First-principles data

zircon-type LuAsO₄, v(Lu) (q = 0) center, 48-atom cell, from the pure elements | PET-OMat-S (machine-learned potential) | formation energy: 15.86 eV
PbF4 [I4/mmm], sheet, 3 layers | PBE+D3(BJ) | cleavage energy: 0.27 J/m²
Ge2HfSiN4O2 [P1] | MACE-MPA-0+D3(BJ) (machine-learned potential) | formation energy: -1.28 eV per atom
CsTlP2S6 [Imm2], (100) surface, 7.1 Å film | GGA-PBE (remark: doubtful: it includes the strain energy of another functional's geometry) | surface energy: 0.08 J/m²
MgZn5O6 [Cm] | GGA-PBE | formation energy: -1.64 eV per atom
Mo₂S₃Te [P3m1, trigonal], v(Mo) (q = 0) center (next to 3 S and 3 Te), 24-atom cell | RPBE (remark: doubtful: the moment doesn't fit the electron count, so bands are partly filled on this k-mesh) | net spin moment of the cell: 0.526 μB | largest spin moment on one atom: 0.059 μB
MoWS₂Se₂ [P-6m2, hexagonal], Fe(Mo) center, 1 in 4 | LAK (remark: doubtful: the moment doesn't fit the electron count, so bands are partly filled on this k-mesh) | net spin moment of the cell: 2.142 μB | largest spin moment on one atom: 2.741 μB
(11-20) Al₃In₂P₂As₃ surface [R3m, rhombohedral], 6.1 Å film | GGA-PBEsol | ionization energy: 5.35 eV
HfZrSi4 [Pmma], (100) surface, 3.7 Å film | vdW-DF-C09 (remark: doubtful: it includes the strain energy of another functional's geometry) | surface energy: 1.99 J/m²
Li2TeO4 [Cmcm] | r²SCAN | volume: 11.8 Å³ per atom; vs measured: Li2TeO4 (P4122): volume = 10.82 Å³/atom (diffraction)
Si₂GeSn [P3m1, trigonal], Ga(Si) center (next to 1 Si and 3 Sn), 1 in 18 | LDA (remark: doubtful) | net spin moment of the cell: 0.431 μB | largest spin moment on one atom: 0.025 μB
WTa₃C₂ [P3m1, trigonal], v(C) (q = 0) center (next to 6 Ta), 24-atom cell | GGA-PBE | density of states within about 0.4 eV of the Fermi level: 0.460 states/eV per atom
In4TeSe2S [Cm] | PET-OMAD-S+D3(BJ) (machine-learned potential) (remark: without LO-TO splitting) | highest zone-center phonon: 273 cm⁻¹
MoCrW₂O₁₂ [Cm, monoclinic], 2D sheet, 2 layers | rVV10 (remark: doubtful) | calculated smallest direct gap: 0.446 eV
Zn₂CdMgS₄ [P3m1, trigonal] | HSE06@PBE | calculated smallest direct gap: 2.756 eV
ZnMgSi₂P₄ [P2₁, monoclinic] | GGA-PBE | hole mass (harmonic mean over directions): 0.393 m_e